When ZrRhPtPd (space group Pmmm) is calculated with r²SCAN+SOC, the cell volume per atom is 16 Å^3/atom.
When CsSbCl₆ (cesium hexachloroantimonate) (space group R3̄, no. 148) ((0001) biaxial strain, ε = -1.2%) is calculated with WC, the cell volume per atom is 30 Å^3/atom.
We ran r2SCAN on PdKCsCl₄ (space group Pmmm, no. 47) ((001) biaxial strain, ε = -1.5%) and found that its cell volume per atom is 33 Å^3/atom.
When SnZnPb₃Te₅ (space group R3m, no. 160) is calculated with rev-vdW-DF2, the cell volume per atom is 33 Å^3/atom.
We ran SevenNet-0 (machine-learned potential) on MgLaAgGe2 (space group F222) and found that its cell volume per atom is 22 Å^3/atom.
When Rh (rhodium) (space group P6₃/mmc, no. 194) ((0001) biaxial strain, ε = -1%) is calculated with MEAM (force field), the cell volume per atom is 14 Å^3/atom. In the lab, unstrained Rh (Fm-3m) shows a volume of 13.75 Å³/atom (diffraction).
We ran PET-MAD-S 1.6 (machine-learned potential) on ordered Ga₀.₈₇₅Al₀.₁₂₅ (space group P6̄m2, no. 187) and found that its cell volume per atom is 17 Å^3/atom.
When CuPdLa₂Ge₂ (space group P6̄m2, no. 187) is calculated with rev-vdW-DF2, the cell volume per atom is 23 Å^3/atom.
When NiCoO2 (space group R-3m) (+3.6% biaxial strain in the (0001) plane) is calculated with r2SCAN, the cell volume per atom is 10 Å^3/atom.
When Ba2ZrS2Te2 (space group I4/mmm) is calculated with PBEsol, the cell volume per atom is 30 Å^3/atom.
We ran PET-OMat-S (machine-learned potential) on BAl₃N₃P (space group Amm2, no. 38) and found that its cell volume per atom is 11 Å^3/atom.
We ran SevenNet-0 (machine-learned potential) on Y3NbN4 (space group Cmmm) and found that its cell volume per atom is 14 Å^3/atom.
When Nb₂SiGeSe₂ (space group P4̄m2, no. 115) is calculated with rVV10, the cell volume per atom is 20 Å^3/atom.
We ran r²SCAN+D4 on Te5Se3O16 (space group Pm) and found that its cell volume per atom is 15 Å^3/atom.
We ran r2SCAN on AlGa₃PAs₃ (space group Pmm2, no. 25) and found that its cell volume per atom is 22 Å^3/atom.
We ran r²SCAN+rVV10 on NiPdSi (space group P4/nmm, no. 129) and found that its cell volume per atom is 12 Å^3/atom.
We ran LDA on Al₃InP₂Sb₂ (space group Cm, no. 8) ((001) biaxial strain, ε = +1%) and found that its cell volume per atom is 25 Å^3/atom.
We ran PBEsol on HfSi₂C₃ (space group P3m1, no. 156) and found that its cell volume per atom is 12 Å^3/atom.
When La₂BaO₄ (space group Cmcm, no. 63) is calculated with MACE-MPA-0 (machine-learned potential), the cell volume per atom is 19 Å^3/atom.
We ran BEEF-vdW on Pb₂NaKBr₆ (space group R3, no. 146) and found that its cell volume per atom is 38 Å^3/atom.
We ran r²SCAN+rVV10 on ordered HgS₀.₅Te₀.₅ (space group P4̄m2, no. 115) and found that its cell volume per atom is 30 Å^3/atom.
We ran r2SCAN on ordered Cd₀.₅Hg₀.₅S (space group P4̄m2, no. 115) and found that its cell volume per atom is 26 Å^3/atom.
When CuNiZrSi₂ (space group I4̄m2, no. 119) (uniaxially strained by -1.2% along [100]) is calculated with HISS, the cell volume per atom is 14 Å^3/atom.
When γ-germanium nitride (space group Fd3̄m, no. 227) (uniaxially strained by +3% along [111]) is calculated with PBEsol, the cell volume per atom is 10 Å^3/atom.
When Mn₂P (dimanganese phosphide) (space group I4/mcm, no. 140) is calculated with MS-PBEl, the cell volume per atom is 11 Å^3/atom. Experiment gives Mn2P (P-62m) a volume of 12.26 Å³/atom (diffraction).
When BaPdH6 (space group R-3m) is calculated with PBEsol+SOC, the cell volume per atom is 11 Å^3/atom.
We ran Stillinger-Weber (force field) on Zn₃SeS₂ (space group Cc, no. 9) and found that its cell volume per atom is 21 Å^3/atom.
When Sc2Rh3In2 (space group R-3m) is calculated with HSE06, the cell volume per atom is 18 Å^3/atom.
When NiPdAg2O4 (space group P2/m) is calculated with PET-MAD-S 1.6 (machine-learned potential), the cell volume per atom is 13 Å^3/atom.
We ran HISS on InSnRbCl₆ (space group P312, no. 149) and found that its cell volume per atom is 34 Å^3/atom.
When LaRh2In3 (space group P6/mmm) is calculated with r2SCAN, the cell volume per atom is 22 Å^3/atom.
When MoHfSe₃Te (space group P3m1, no. 156) is calculated with r²SCAN+rVV10, the cell volume per atom is 24 Å^3/atom.